- BaPd2As2 [P4/mmm], at 3 GPa: r2SCAN mean atomic volume 21.3 Å3/atom
- U2PN2 [P-3m1]: HSE12 (remark: doubtful) mean atomic volume 16.6 Å3/atom
- L12 ErPt3: PBEsol mean atomic volume 16.6 Å3/atom [expt.: volume = 16.63 Å³/atom (diffraction)]
- AuNi2IO6 [R3]: HSE06 (remark: doubtful) mean atomic volume 11.8 Å3/atom
- NbMo [Imm2]: PET-OMAD-S (machine-learned potential) mean atomic volume 16.3 Å3/atom
- WNi [Pmma]: HSE06 mean atomic volume 13.0 Å3/atom
- Li2AuSb [F-43m], +0.75% [110] uniaxial strain: SevenNet-l3i5 (machine-learned potential) mean atomic volume 18.2 Å3/atom [expt.: unstrained Li2AuSb (F-43m): volume = 16.71 Å³/atom (diffraction)]
- Y2N [P63mc]: PET-OMat-S (machine-learned potential) mean atomic volume 21.0 Å3/atom
- Ni2S3 [R-3]: MACE-MPA-0 (machine-learned potential) mean atomic volume 15.6 Å3/atom
- Ag3Ir2Co5 [P3m1]: PBEsol mean atomic volume 13.1 Å3/atom
- Mo3RuIrPt [Amm2], at 8 GPa: PET-OMAD-S (machine-learned potential) mean atomic volume 14.2 Å3/atom
- Zr4Pd5In [P4/mmm], +1% uniaxial strain along [110]: r²SCAN+D3(BJ) mean atomic volume 18.2 Å3/atom
- RuPdAs [F-43m]: r²SCAN+rVV10 mean atomic volume 15.7 Å3/atom
- MgCd3S2Se2 [R3m], (0001) biaxial strain, ε = +3%: r2SCAN mean atomic volume 21.8 Å3/atom
- Mg10SeSTe8 [C222]: PET-OMat-S (machine-learned potential) mean atomic volume 32.4 Å3/atom
- Pt3AgAu [Cm], Cm ordered phase: EAM (force field) mean atomic volume 15.5 Å3/atom